formula & space group & case & method & calculated smallest direct gap [eV] & experiment \\
\hline
ordered W₀.₅Mo₀.₅Te₂ & P-6m2, hexagonal & +1.5% biaxial strain in the (0001) plane, other dimensions held & HSE06@PBE & 1.342 & - \\
ordered W₀.₅Mo₀.₅Se₂ & P-6m2, hexagonal & +3% biaxial strain in the (0001) plane & HSE06 hybrid DFT & 1.550 & unstrained W0.5Mo0.5Se2 (alloy, P63/mmc): smallest direct gap 1.56 eV (optical absorption at room temperature) \\